DFT results

r2SCAN+rVV10 gives AgIn$_2$S$_3$I (Cm) an average volume per atom of 27.6 A^3/atom.
r²SCAN predicts that BaAg$_2$Sn$_2$ (I4/mmm) has an average volume per atom of 27.0 A^3/atom. Measurements on it find a volume of 26.26 Å³/atom (diffraction).
r2SCAN+rVV10 gives vacancy-ordered double perovskite Cs$_2$SnCl$_6$ an average volume per atom of 30.2 A^3/atom. When it is measured, the volume is 30.97 Å³/atom (diffraction).
r²SCAN gives Mg$_2$VN$_3$ (Cmc2$_1$) an average volume per atom of 12.0 A^3/atom.
r²SCAN gives LaMnSi$_2$ (Cmcm) an average volume per atom of 19.6 A^3/atom. Experimentally, it has a volume of 18.86 Å³/atom (293 K, diffraction).
r2SCAN+rVV10 predicts that vacancy-ordered double perovskite Rb$_2$TiBr$_6$ has an average volume per atom of 31.2 A^3/atom.
r2SCAN+rVV10 gives Sr$_2$SbCl (R$\bar{3}$m) an average volume per atom of 33.9 A^3/atom.